First-principles data

KCo₂Sb₂ (space group I4/mmm, #139)
functional: DFT (r2SCAN)
total magnetic moment per atom: 0.0 μB/atom

h-magnesium oxide (space group P6₃/mmc, #194), wavelength: 213, thickness: 1000, diameter: 30, bias: 2, gap: HSE06, bands: semilocal
functional: AMSET (on r²SCAN's bands)
electron drift mobility in the photodiode: 262.6 cm²/(V s)
mobility μp of holes in the photodiode material: 47.6 cm²/(V s)

Ge₂SeS (space group P2₁/m, #11)
functional: hybrid DFT (HSE06)
theoretical minimum direct band gap: 1.58 eV
bandgap calculated with spin–orbit coupling (SOC): 1.52 eV
expt.: Ge2SeS (alloy, Pnma): smallest direct gap 1.38 eV (polarised absorption and photoreflectance), band gap 1.38 eV (polarised absorption and photoreflectance)

wurtzite BAs (space group P63mc)
functional: hybrid DFT (HSE06)
theoretical energy band gap: 1.8 eV
expt.: BAs (cubic (zinc blende), F-43m): band gap 1.82 eV (single crystal, 300 K, UV-visible absorption)

In2Si2O7 (space group P21/c)
functional: r²SCANh
theoretical energy band gap: 4.5 eV

Ti₂GeO₆ (space group P4₂/mnm, #136)
functional: hybrid DFT (HSE06)
theoretical energy band gap: 3.0 eV

MgAs₂O₆ (space group P3̄1m, #162)
functional: DD-RSH-CAM with spin-orbit coupling
theoretical lowest direct band-to-band transition energy minus band gap in DD-RSH-CAM: 0.11 eV

Cs₄Te₃S₃(21̄0) surface (space group P1, #1)
functional: r²SCAN+rVV10
surface energy γ: 0.3 J/m²